First-principles data

With r2SCAN+rVV10, we obtain for NiSrC (space group #129) a mean atomic volume of 17.6 Å^3/atom. With r2SCAN+rVV10, we obtain for Y2CeNa3Se6 (space group #12) a mean atomic volume of 25.9 Å^3/atom. Calculations on IrCa2O4 (space group #189) with r2SCAN yield a mean atomic volume of 12.0 Å^3/atom. Experimentally, IrCa2O4 (P-62m) has a volume of 11.70 Å³/atom (diffraction). Calculations on Ga2Cu4TiMg (space group #123) with r2SCAN yield a mean atomic volume of 13.5 Å^3/atom. With r2SCAN, we obtain for MoBa3O6 (space group #12) a mean atomic volume of 16.9 Å^3/atom. Calculations on CuRh5W4 (space group #47) with r2SCAN yield a mean atomic volume of 14.3 Å^3/atom. With r2SCAN, we obtain for Ga2Zn2Au2Y (space group #166) a mean atomic volume of 18.2 Å^3/atom. With r2SCAN, we obtain for In4ZnBa3 (space group #59) a mean atomic volume of 34.9 Å^3/atom. Calculations on Mg3Sc (space group #221) with r2SCAN yield a mean atomic volume of 22.9 Å^3/atom. With r2SCAN, we obtain for RbPHS3 (space group #12) a mean atomic volume of 23.8 Å^3/atom. With r2SCAN, we obtain for AgPt2Pd3 (space group #123) a mean atomic volume of 15.4 Å^3/atom. Calculations on PdGe2 (space group Pnnm) with r2SCAN yield a mean atomic volume of 17.6 Å^3/atom. With r2SCAN, we obtain for Cu5Ge2 (space group Cmcm) a mean atomic volume of 13.2 Å^3/atom. With r2SCAN, we obtain for Sc3MgRu (space group Pmma) a mean atomic volume of 21.4 Å^3/atom. With r2SCAN, we obtain for ordered CaIn0.5Ga0.5 (space group #123) a mean atomic volume of 26.4 Å^3/atom. Calculations on Si2PoSe3 (space group #8) with r2SCAN+rVV10 yield a mean atomic volume of 30.7 Å^3/atom.